r²SCAN+rVV10 predicts that rhombohedral RbScS2 [R-3m] has an atomic volume of 24 Å3/atom. In experiments on it, the volume is 23.98 Å³/atom (293 K, diffraction).
r²SCAN+rVV10 gives Nb2WO7F [Cmmm] an atomic volume of 12 Å3/atom.